Simulation summary

* rock-salt SnS in Fm-3m, compare: structure: PBE against the same structure PBE energy relative to the lower-energy structure reported in the trial 43 meV per atom
* orthorhombic AcCmO3 in Pnma: r2SCAN meta-GGA shear modulus of elasticity 53 GPa, Young modulus 140 GPa
* rhombohedral nickel cobalt oxide NiCoO2 in R-3m: DFT (PBE) crystal density 6.38 g/cm^3, decomposition energy ΔEd (compound minus competing phases) 28 meV per atom, atomisation energy per atom 4.85 eV atom⁻¹, density of states at the Fermi level 0.26 per eV per atom
* tetragonal cobalt distannide in I4/mcm, double counting: fixed, kelvin: 600: PBEsol+DMFT at 600 K with a fixed double counting, paramagnetic paramagnetic DMFT band gap 0.0 eV, ratio of the DMFT effective mass to the band mass 1.4, DMFT Sommerfeld coefficient Cel/T per formula unit 5.2 mJ/(mol K²), largest dynamically screened local magnetic moment along a single axis in the paramagnetic phase (DMFT) 0.2 Bohr magnetons, largest unscreened (instantaneous) local moment along one axis within DMFT 1.40 Bohr magnetons
* rhombohedral Gd2Ir6Be11 intermetallic in R-3m: r2SCAN meta-GGA enthalpy of formation -0.5 eV atom⁻¹
* monoclinic antimony telluride iodide in C2/m: r2SCAN+rVV10 enthalpy of formation -0.3 eV atom⁻¹; vs experimental value: formation enthalpy = -55.9 kJ/mol (at 298 K, by electromotive force measurements)
* CaAu2GaAl in P4/nmm: r2SCAN meta-GGA enthalpy of formation -0.7 eV atom⁻¹
* Li5Ba2Sb3 in R3m: HSEsol calculated lowest direct bandgap 1.59 eV, calculated band gap in the presence of spin-orbit coupling 1.00 eV, crystal density 4.29 g/cm^3, decomposition energy ΔEd (compound minus competing phases) 13 meV per atom